Calculated properties

At the HSE06 level, Ba3N3OP (space group P213) shows a calculated minimum vertical gap between the valence and conduction bands of 3.50 eV and a calculated band-gap energy (incl. SOC) of 3.47 eV.

According to HSE06, Si4Te5Se3 (space group I-4c2) has a calculated minimum vertical gap between the valence and conduction bands of 2.19 eV.

According to HSE06, GeN3NaSi (space group P21) has a calculated minimum vertical gap between the valence and conduction bands of 5.18 eV.

At the HSE06 level, Be2C2Si (space group P42/nmc) shows a calculated minimum vertical gap between the valence and conduction bands of 1.91 eV.

According to HSE06, Ca2FN (space group I41/amd) has a calculated minimum vertical gap between the valence and conduction bands of 3.11 eV, a ρ_calc of 3.04 g cm⁻³ and an energy relative to competing phases of -58 meV atom⁻¹.

At the HSE06 level, SrPtO3 (space group Cmcm) shows a calculated minimum vertical gap between the valence and conduction bands of 2.82 eV.

According to HSE06, BiMgO6Ta (space group P-421m) has a calculated minimum vertical gap between the valence and conduction bands of 1.80 eV.

According to HSEsol, KGd3O2NI3 (space group C2/m) has a calculated minimum vertical gap between the valence and conduction bands of 3.62 eV, a calculated band-gap energy (incl. SOC) of 3.46 eV, a ρ_calc of 5.94 g cm⁻³ and an energy relative to competing phases of 47 meV atom⁻¹.

According to HSE06, pyrochlore O7Pt2Y2 has a calculated minimum vertical gap between the valence and conduction bands of 3.63 eV and a calculated band-gap energy (incl. SOC) of 3.10 eV.

At the HSE06 level, Ba4Bi2O (space group I4mm) shows a calculated minimum vertical gap between the valence and conduction bands of 1.07 eV and a calculated band-gap energy (incl. SOC) of 0.49 eV.

At the HSE06+D3 level, As2K4Zn (space group R-3m) shows a calculated minimum vertical gap between the valence and conduction bands of 1.60 eV, a calculated band-gap energy (incl. SOC) of 1.51 eV, a ρ_calc of 2.58 g cm⁻³ and an energy relative to competing phases of 10 meV atom⁻¹.

According to HSE06, Al5Ga2N6O2Rb (space group Cmc21) has a calculated minimum vertical gap between the valence and conduction bands of 4.06 eV.

Experiment gives BiTaO4 (P-1) a band gap of 2.77 eV (powder, UV-visible diffuse reflectance). According to HSE06, BiTaO4 (space group P-1) has a calculated minimum vertical gap between the valence and conduction bands of 4.12 eV.

At the r2SCAN+rVV10 level, BiO8Sc2Ta (space group Imm2) shows a calculated minimum vertical gap between the valence and conduction bands of 1.46 eV.

At the HSE06 level, OsRuSi4 (space group Cm) shows a calculated minimum vertical gap between the valence and conduction bands of 0.93 eV and a calculated band-gap energy (incl. SOC) of 0.15 eV.

In the lab, La2Mo3O12 (C2/c) shows a band gap of 3.6 eV (crystalline La2Mo3O12 with isolated MoO4 tetrahedra, powder, diffuse reflectance). According to HSE06, La2Mo3O12 (space group C2/c) has a calculated minimum vertical gap between the valence and conduction bands of 5.10 eV.

At the r2SCANh level, Cu2InAlS4 (space group I-4) shows a calculated minimum vertical gap between the valence and conduction bands of 1.94 eV, a calculated band-gap energy (incl. SOC) of 1.92 eV, a ρ_calc of 4.17 g cm⁻³ and an energy relative to competing phases of 4 meV atom⁻¹.

According to HSE06, GaWTe3 (space group P3) has a calculated minimum vertical gap between the valence and conduction bands of 1.44 eV and a calculated band-gap energy (incl. SOC) of 0.99 eV.

According to HSE06, CGd2O5 (space group Cmcm) has a calculated minimum vertical gap between the valence and conduction bands of 5.84 eV.

According to r2SCAN+rVV10, Sn2Se3 (space group Pnma) has a calculated minimum vertical gap between the valence and conduction bands of 0.93 eV.

At the HSE06 level, Hf2O9PtSr3 (space group P21/c) shows a calculated minimum vertical gap between the valence and conduction bands of 4.27 eV, a ρ_calc of 8.09 g cm⁻³ and an energy relative to competing phases of -1 meV atom⁻¹.

According to PBE0, Na4O4Ti (space group Cmcm) has a calculated minimum vertical gap between the valence and conduction bands of 5.58 eV, a ρ_calc of 2.69 g cm⁻³ and an energy relative to competing phases of 46 meV atom⁻¹.

At the HSE06 level, CsRbSi4O9 (space group P63) shows a calculated minimum vertical gap between the valence and conduction bands of 7.09 eV.

According to HSE06, O4Pb2Sn (space group P42/mbc) has a calculated minimum vertical gap between the valence and conduction bands of 3.31 eV.

At the r2SCANh level, Ge2La6RuS14 (space group P3) shows a calculated minimum vertical gap between the valence and conduction bands of 2.17 eV, a calculated band-gap energy (incl. SOC) of 2.13 eV, a ρ_calc of 4.71 g cm⁻³ and an energy relative to competing phases of -4 meV atom⁻¹.

According to HSE06, MoN2Zn (space group P63mc) has a calculated minimum vertical gap between the valence and conduction bands of 2.10 eV and a calculated band-gap energy (incl. SOC) of 0.77 eV.

At the HSE06 level, Ba3Hf2KO10Ta (space group P4/mmm) shows a calculated minimum vertical gap between the valence and conduction bands of 2.30 eV.

According to HSE06, GaN4SbZn2 (space group Pna21) has a calculated minimum vertical gap between the valence and conduction bands of 1.91 eV.

Measurements on GeSe (Pnma) find a smallest direct gap of 1.21 eV (orthorhombic layered, 300 K, photoreflectance). According to HSE06, orthorhombic GeSe has a calculated minimum vertical gap between the valence and conduction bands of 1.38 eV.

At the HSE06 level, Sr2ZnO3 (space group Immm) shows a calculated minimum vertical gap between the valence and conduction bands of 2.47 eV and a calculated band-gap energy (incl. SOC) of 2.41 eV.

At the HSE06 level, CsCuMgTe2 (space group I-4m2) shows a calculated minimum vertical gap between the valence and conduction bands of 2.76 eV and a calculated band-gap energy (incl. SOC) of 2.54 eV.

At the HSE06 level, BaO11Ta4 (space group P6322) shows a calculated minimum vertical gap between the valence and conduction bands of 5.13 eV.